DFT results

Ba2LaTaO6 (R-3), F substituting for O, 4.17% F | PBE | calculated widest gap near the Fermi level: 3.696 eV | calculated gap between filled and empty levels: 0.000 eV
orthorhombic Ga3PAsSb (Imm2, no. 44), Al-for-Ga substitution (next to 2 P and 2 Sb), site fraction 1/15 | HSE06@PBE | calculated widest gap near the Fermi level: 1.048 eV | calculated gap between filled and empty levels: 1.048 eV
Sn3GeO8 (Cmmm) | PBE | calculated widest gap near the Fermi level: 0.956 eV | calculated gap between filled and empty levels: 0.956 eV
trigonal In3GaTeSe3 (P3m1, no. 156), neutral vacancy on the Se sublattice (site 3 of 3), supercell of 32 atoms | HSE06@PBE | calculated widest gap near the Fermi level: 0.570 eV | calculated gap between filled and empty levels: 0.570 eV
rhombohedral ScIn3O6 (R3, no. 146), Sn-for-Sc substitution, site fraction 1/4 | PBEsol | calculated widest gap near the Fermi level: 1.690 eV | calculated gap between filled and empty levels: 0.000 eV
rhombohedral MgPbSeTe (R3m, no. 160), neutral Cu at an interstitial site, supercell of 28 atoms | LAK | calculated widest gap near the Fermi level: 0.941 eV | calculated gap between filled and empty levels: 0.000 eV
Si (silicon), Al on a lattice site, site fraction 1/32 | PBEsol | calculated widest gap near the Fermi level: 0.385 eV | calculated gap between filled and empty levels: 0.000 eV [experimental value: undoped Si (Fd-3m): band gap 1.1 eV (bulk)]
In2Ga4AlP7 (Imm2) | PBEsol | calculated widest gap near the Fermi level: 1.251 eV | calculated gap between filled and empty levels: 1.251 eV
MnP2GeSe6, neutral Ge on the P site in a sheet, supercell of 30 atoms | HSE06 | calculated widest gap near the Fermi level: 1.380 eV | calculated gap between filled and empty levels: 0.404 eV | net spin moment of the cell: 14 μB | largest spin moment on one atom: 4.306 μB
CdBr2 (cadmium bromide), two-dimensional structure | HSE06 | calculated widest gap near the Fermi level: 4.553 eV | calculated gap between filled and empty levels: 4.553 eV
Mo2SSe2Te (P3m1), Sb substituting for Te, 1 in 4 | vdW-DF-cx | calculated widest gap near the Fermi level: 0.233 eV | calculated gap between filled and empty levels: 0.000 eV
tetragonal perovskite PTO, N-for-O substitution (2-fold site), site fraction 1/18 | PBE | calculated widest gap near the Fermi level: 1.314 eV | calculated gap between filled and empty levels: 0.355 eV
monoclinic GaAlO3 (Cm, no. 8), neutral Al on the Ga site (4-fold site), supercell of 30 atoms | HSE06@PBE | calculated widest gap near the Fermi level: 4.900 eV | calculated gap between filled and empty levels: 4.900 eV [experimental value: GaAlO3 (alloy, R-3c): band gap 6.45 eV (film, XPS energy-loss onset)]
orthorhombic BN (boron nitride) (Fmm2, no. 42) | PBE | calculated widest gap near the Fermi level: 3.426 eV | calculated gap between filled and empty levels: 3.426 eV [experimental value: BN (hexagonal (α-BN), P63/mmc): band gap 6.0 eV (approximate)]
rhombohedral Li2NbBiO6 (R3, no. 146), Pb-for-Li substitution (site 1 of 2), site fraction 1/14 | r2SCAN (remark: doubtful) | calculated widest gap near the Fermi level: 0.754 eV
MgO (magnesium oxide), Sb-for-Mg substitution, site fraction 1/16 | mBJ | calculated widest gap near the Fermi level: 3.466 eV | calculated gap between filled and empty levels: 0.000 eV [experimental value: undoped MgO (Fm-3m): band gap 7.77 eV]
tetragonal LiGaSe2 (LGSe) (P-4m2, no. 115), Cd-for-Li substitution, site fraction 1/8 | WC | calculated widest gap near the Fermi level: 1.063 eV | calculated gap between filled and empty levels: 0.000 eV [experimental value: undoped LiGaSe2 (Pna21): band gap 3.34 eV (single crystal, 298 K)]
chalcopyrite BeSiAs2 (I-42d, no. 122), Ge-for-As substitution, site fraction 1/16 | HSE06 (remark: doubtful: the moment doesn't fit the electron count, so bands are partly filled on this k-mesh) | calculated widest gap near the Fermi level: 0.965 eV | calculated gap between filled and empty levels: 0.000 eV | net spin moment of the cell: 0.738 μB | largest spin moment on one atom: 0.172 μB
hexagonal WSeS (tungsten sulfoselenide) (P-6m2, no. 187) | HSE06@PBE | calculated widest gap near the Fermi level: 1.323 eV | calculated gap between filled and empty levels: 1.323 eV [experimental value: WSeS (P3m1): optical gap 1.9 eV (film, 1 layer, 0 K, photoluminescence)]
orthorhombic LiAuS (Fddd, no. 70), Zn-for-Li substitution, site fraction 1/8 | PBE+D3(BJ) | calculated widest gap near the Fermi level: 1.333 eV | calculated gap between filled and empty levels: 0.000 eV
wurtzite cadmium sulphide, neutral vacancy on the Cd sublattice, supercell of 36 atoms | r2SCAN (remark: doubtful: the moment doesn't fit the electron count, so bands are partly filled on this k-mesh) | calculated widest gap near the Fermi level: 1.717 eV | calculated gap between filled and empty levels: 0.000 eV [experimental value: undoped CdS (P63mc): band gap 2.42 eV (bulk)]
monoclinic Ga3Al2As5 (Cm, no. 8), Si-for-Ga substitution (site 2 of 2), site fraction 1/9 | PBE | calculated widest gap near the Fermi level: 0.618 eV | calculated gap between filled and empty levels: 0.000 eV [experimental value: Al0.40Ga0.60As (alloy, F-43m): band gap 1.92 eV (film, 296 K, band-edge photoluminescence peak energy, composition by AES)]
monoclinic SnGe2N4 (P2_1/m, no. 11), neutral vacancy on the Ge sublattice (site 1 of 2), supercell of 28 atoms | HSE06 | calculated widest gap near the Fermi level: 1.404 eV | calculated gap between filled and empty levels: 1.404 eV | net spin moment of the cell: 4 μB | largest spin moment on one atom: 0.681 μB
rhombohedral Cd2SSe (R3m, no. 160), neutral vacancy on the Se sublattice, supercell of 28 atoms | PBEsol | calculated widest gap near the Fermi level: 1.224 eV | calculated gap between filled and empty levels: 1.224 eV
orthorhombic SnO (tin monoxide) (Pmn2_1, no. 31) | PBEsol0 | calculated widest gap near the Fermi level: 2.665 eV | calculated gap between filled and empty levels: 2.665 eV [experimental value: SnO (P4/nmm): band gap 0.7 eV]
trigonal Sn2S3Se (P3m1, no. 156), neutral Se on the Sn site (next to 3 S and 3 Se), supercell of 24 atoms | PBE0@PBE | calculated widest gap near the Fermi level: 2.079 eV | calculated gap between filled and empty levels: 2.079 eV
rhombohedral LiBiO3 (lithium bismuthate) (R-3, no. 148) | AM05 | calculated widest gap near the Fermi level: 1.359 eV | calculated gap between filled and empty levels: 1.359 eV [experimental value: LiBiO3 (Pccn): optical gap 1.8 eV (diffuse reflectance)]
CuAu-ordered GaAlAs2 (P-4m2, no. 115), neutral As self-interstitial, supercell of 32 atoms | PBE+D4 | calculated widest gap near the Fermi level: 0.539 eV | calculated gap between filled and empty levels: 0.000 eV
triclinic In2TeSe (P1, no. 1), neutral Te on the Se site (site 4 of 4), supercell of 32 atoms | LDA | calculated widest gap near the Fermi level: 0.291 eV | calculated gap between filled and empty levels: 0.291 eV
monoclinic SeS2 (selenium disulfide) (C2, no. 5), neutral S on the Se site, supercell of 24 atoms | HSE06@PBE (remark: doubtful) | calculated widest gap near the Fermi level: 2.049 eV
monoclinic hafnia (P2_1/c, no. 14), Y-for-Hf substitution, 25% Y doping | HSE06 | calculated widest gap near the Fermi level: 4.447 eV | calculated gap between filled and empty levels: 0.151 eV [experimental value: undoped HfO2 (monoclinic, P21/c): band gap 6.0 eV (approximate)]
vacancy-ordered double perovskite cesium tin(IV) chloride, neutral H at an interstitial site, supercell of 36 atoms | PBEsol (remark: doubtful: the moment doesn't fit the electron count, so bands are partly filled on this k-mesh) | calculated widest gap near the Fermi level: 1.890 eV | calculated gap between filled and empty levels: 0.000 eV [experimental value: undoped Cs2SnCl6 (vacancy-ordered double perovskite, Fm-3m): band gap 3.9 eV]